Simulation summary

We ran HSE on neutral Se_Te (site 1 of 3) in HgAl2SeTe3 in #1 (periodic cell with 35 atoms) and found that its average outward breathing displacement of the defect's nearest neighbours is -0.099 Å and its greatest distance moved by any host atom is 0.141 Å. We ran GGA-PBEsol on In2Al2AsSb3 in #156 and found that its B0 is 51 GPa. We ran PET-OMat-S (machine-learned potential) on Sb substituting for Te (site 3 of 4) in Cd2ZnSeTe2 in P3m1 (1 in 16) and found that its energy of substitution is 1.35 eV. We ran SevenNet-l3i5 (machine-learned potential) on Fe13Si2 in C2/m (remark: without LO-TO splitting) and found that its highest-frequency Γ mode without LO–TO splitting is 334 cm-1. We ran r²SCAN on neutral V_Pd in MgPt6Pd in #225 (32-site supercell, all Δμ = 0 relative to the elemental phases) (remark: doubtful) and found that its defect formation energy is 1.44 eV. When a neutral Se vacancy (next to 2 Cd and 2 Zn) in Cd3ZnSe4 in Amm2 (32-atom cell) is calculated with r²SCAN, the average outward breathing displacement of the defect's nearest neighbours is -0.023 Å and the greatest distance moved by any host atom is 0.699 Å. We ran HSE on CaYRh2 in #123 (remark: doubtful: it includes the strain energy of another functional's geometry) and found that its E_f is -0.76 eV/atom. In experiments on undoped CdS (F-43m), the band gap is 2.5 eV. When Si substituting for Cd in zinc-blende CdS in F-43m (1 in 16) is calculated with LDA, the calculated widest gap in the density of states around EF is 0.618 eV and the calculated gap between the highest occupied and lowest unoccupied levels is 0.614 eV.